DFT results

## Ba₂H₂BrI [P4mm]
DFT-LDA results
total (electronic + ionic) dielectric constant: 9.7

## Mg₂SeTe [R-3m]
GGA-PBEsol results
total (electronic + ionic) dielectric constant: 20.5

## Cs2Zn2SnTe4 [C2/m]
r2SCAN meta-GGA results
remark: doubtful
total (electronic + ionic) dielectric constant: 23.5

## Li₂ThSr₂Te₅ [C2/m]
GGA-PBEsol results
remark: doubtful
total (electronic + ionic) dielectric constant: 16.5

## SrCu2SiS3Se [P1], +0.8% biaxial strain in the (001) plane
r2SCAN meta-GGA results
total (electronic + ionic) dielectric constant: 10.5

## Zn₃MgSe₄ [P-43m]
GGA-PBEsol results
total (electronic + ionic) dielectric constant: 9.5

## lutetium oxide [P-3m1], at 8 GPa
GGA-PBEsol results
total (electronic + ionic) dielectric constant: 17.2
lab value: Lu2O3 (Ia-3) at ambient pressure: static permittivity = 12.9 (293 K, at 0.5 to 1.5 MHz)

## SrBaCl₄ [P4/nmm], 2 + 2 superlattice
GGA-PBEsol results
total (electronic + ionic) dielectric constant: 7.8

## CaSrO₂ [I4₁/amd], -3% uniaxial strain along [110]
r2SCAN meta-GGA results
total (electronic + ionic) dielectric constant: 18.3

## NaScBa₂O₄ [P4/mmm]
DFT-LDA results
remark: doubtful
total (electronic + ionic) dielectric constant: 30.1

## SnThLi₂Se₄ [P2/m], -2% biaxial strain in the (001) plane
r2SCAN meta-GGA results
remark: doubtful
total (electronic + ionic) dielectric constant: 42.1

## strontium carbonate [R3m]
GGA-PBEsol results
total (electronic + ionic) dielectric constant: 8.5
lab value: SrCO3 (Pnma): static permittivity = 8.85 (powder, 298 K, dielectric measurement at 200 kHz)

## spinel cadmium indate [Fd-3m], +1% biaxial strain in the (110) plane
r2SCAN meta-GGA results
total (electronic + ionic) dielectric constant: 10.6

## Ga₂S₂Te [Cc]
GGA-PBEsol results
total (electronic + ionic) dielectric constant: 11.6

## Y₂H₂SOSe₂ [Pm]
r2SCAN meta-GGA results
total (electronic + ionic) dielectric constant: 15.7

## Cd₄S₃Se [Cm]
GGA-PBEsol results
remark: doubtful
total (electronic + ionic) dielectric constant: 10.0